With HSE06+D3, we obtain for Hf<sub>4</sub>S<sub>9</sub>SeSn [#156] (at 2 GPa) an average electron effective mass of 0.52 m₀.
Calculations on SiU<sub>3</sub> [#139] with HSE06 yield a heat of formation of -0.3 eV atom⁻¹. Measurements on SiU3 (I4/mcm) find a formation enthalpy of -100 kJ/mol (fluorine bomb calorimetry).
With r²SCAN, we obtain for cubic F<sub>3</sub>NiRb [#221] (remark: doubtful) a hole effective mass (harmonic mean over directions) of 7.840 m₀.
With LDA+SOC, we obtain for TaPd [R-3m] an aggregate compressional wave velocity V<sub>P</sub> of 4.640 km s⁻¹, a polycrystalline transverse sound velocity of 2.214 km s⁻¹ and a Debye temperature Θ<sub>D</sub> from the average sound velocity of 296.7 K.
Calculations on SiSn [I-4] (+1.6% biaxial strain in the (001) plane, other dimensions held) with evGW@r2SCAN yield a calculated band gap of 0.9 eV.
With PET-OMat-S (machine-learned potential), we obtain for CaN<sub>5</sub>Zr<sub>4</sub> [#87] an average volume per atom of 12 Å³/atom.
Calculations on CrPt4Zn [P4/mmm] with GGA-PBEsol (remark: not the ground state) yield a lowest q = 0 optical phonon frequency ν<sub>opt</sub> (minus sign if imaginary) of 63.11 1/cm.
With BEEF-vdW, we obtain for AgMgP [#129] an average volume per atom of 18 Å³/atom.
With PET-OMat-S (machine-learned potential), we obtain for Y2Pt6Al [C2/m] (-1.5% biaxial strain in the (001) plane) an average volume per atom of 18 Å³/atom.
With rev-vdW-DF2, we obtain for As<sub>7</sub>BiSe<sub>12</sub> [#6] a calculated E<sub>g</sub> (direct) of 0.619 eV.
Calculations on β-SeSn (+1.5% biaxial strain in the (001) plane) with rVV10 yield an average volume per atom of 29 Å³/atom. Measurements on unstrained SeSn (Fm-3m) find a volume of 27.27 Å³/atom (diffraction).
Calculations on As<sub>2</sub>CuK<sub>4</sub>Rb [#166] (on the lattice of RbK4CuSb2) with PET-MAD-S 1.6 (machine-learned potential) yield a compression modulus of 10 GPa.
With r²SCAN, we obtain for CrSi [#14] (-2% uniaxial strain along [100]) a calculated band gap of 0.0 eV. Experiment gives unstrained CrSi (P213) a band gap of 0 eV (metallic, no gap).
Calculations on B<sub>4</sub>N<sub>5</sub>Sc [#82] with MS-PBEl yield an average volume per atom of 7 Å³/atom.
Calculations on CrGa<sub>2</sub>Ir<sub>2</sub>NiTi<sub>2</sub> [#115] with LDA (VWN) yield a total magnetic moment per atom of 0.1 μB/atom.
With WC, we obtain for La5As4Bi [I4/mmm] (-2% uniaxial strain along [110]) a near-Fermi-level density of states (DOS, window half-width ≈ 0.2 eV) of 0.098 states/eV per atom.
Calculations on Co<sub>2</sub>Se<sub>3</sub> [#11] (+0.5% uniaxial strain along [001]) with GGA-PBEsol yield a calculated band gap of 0.0 eV.
With GGA-PBEsol, we obtain for Mg<sub>3</sub>N<sub>2</sub> [#164] (+3% biaxial strain in the (11-20) plane, other dimensions held) an average electron effective mass of 0.15 m₀.
Calculations on Hf5WZn2 [I4/mmm] with PET-OMAD-S (machine-learned potential) (remark: without LO-TO splitting) yield a highest optical phonon frequency at Γ of 170 1/cm.
Calculations on AgCoW<sub>2</sub> [#25] with SevenNet-l3i5 (machine-learned potential) yield a heat of formation of 0.5 eV atom⁻¹.
With GGA-PBEsol, we obtain for Nb5W4Cr [P4/mmm] a heat of formation of 0.0 eV atom⁻¹.
With r2SCAN+SOC, we obtain for CGaTi<sub>3</sub> [#221] (-3% biaxial strain in the (001) plane) an average volume per atom of 14 Å³/atom.
With HSE06, we obtain for AlBGa<sub>3</sub>Sb<sub>5</sub> [#160] (+3% biaxial strain in the (0001) plane) a calculated band gap of 0.0 eV.
Calculations on C<sub>8</sub>H<sub>18</sub>N<sub>2</sub>Te<sub>4</sub> [#12] (-1.5% biaxial strain in the (100) plane) with r2SCAN+D3(BJ) yield a longest H–X distance (X = first-shell neighbor) of 1.096 angstrom.
With r²SCAN, we obtain for AuHfPd [#107] a near-Fermi-level density of states (DOS, window half-width ≈ 0.2 eV) of 0.332 states/eV per atom, an average v<sub>F</sub> of 6.061 10⁵ m/s, a Hill shear modulus of 65.43 GPa, an E<sub>VRH</sub> of 174.7 GPa, a C<sub>11</sub> of 219.8 GPa and a C<sub>12</sub> of 169.0 GPa.
Calculations on Fe<sub>3</sub>PtSi<sub>4</sub> [#146] with LAK yield a maximum local spin moment of 0.906 μ_B.
With r2SCAN-L, we obtain for CaWF6 [Fm-3m] an average volume per atom of 19 Å³/atom.
With GGA-PBEsol, we obtain for CuAgSbO3 [Pc] a Hill shear modulus of 22.05 GPa, an E<sub>VRH</sub> of 60.38 GPa, a Poisson's ratio (Voigt–Reuss–Hill average) of 0.369, an aggregate compressional wave velocity V<sub>P</sub> of 3.840 km s⁻¹ and a polycrystalline transverse sound velocity of 1.750 km s⁻¹.
With TASK, we obtain for HgNaSe [#12] (+2% uniaxial strain along [001]) a calculated E<sub>g</sub> (direct) of 2.635 eV.
With MGGAC, we obtain for CoNiIn12 [I4/mmm] (+1.5% biaxial strain in the (110) plane) a near-Fermi-level density of states (DOS, window half-width ≈ 0.4 eV) of 0.550 states/eV per atom.
Calculations on Hf<sub>4</sub>N<sub>4</sub>W [#87] (+2.4% biaxial strain in the (100) plane) with r²SCAN yield a near-Fermi-level density of states (DOS, window half-width ≈ 0.2 eV) of 0.165 states/eV per atom and an average in-plane stress (σ<sub>xx</sub> + σ<sub>yy</sub>)/2 (tensile > 0) of 11.48 GPa.
With GGA-PBEsol, we obtain for AlHfNi<sub>6</sub> [#38] a near-Fermi-level density of states (DOS, window half-width ≈ 0.4 eV) of 0.858 states/eV per atom.